Calculated properties

In experiments on SrBi2O6 (P-31m), the optical gap is 2.0 eV (diffuse reflectance).
Q: What does DFT (PBE) give for SrBi2O6 (P-31m)?
A: The calculated band gap is 1.2 eV.

Measurements on BiFeO3 (R3c) find a C11 of 215 GPa (by acoustic pump-probe spectroscopy, on a single crystal).
Q: What does optB88-vdW give for rhombohedral BiFeO3 (R3c)?
A: The isotropic shear modulus is 37.5 GPa, the orientation-averaged Young's modulus is 101 GPa, the isotropic transverse contraction ratio is 0.348, the stiffness matrix element C11 is 216 GPa, the stiffness matrix element C12 is 126 GPa and the stiffness matrix element C13 is 56.6 GPa.

Q: What does BEEF-vdW, Reuss's bound, as under hydrostatic pressure give for KPb2Cl5 (P21/c, monoclinic)?
A: The bulk elastic modulus is 11 GPa.

Q: What does HSE06 hybrid DFT give for FeBr2 (P-3m1, trigonal)?
A: The calculated band gap is 3.5 eV.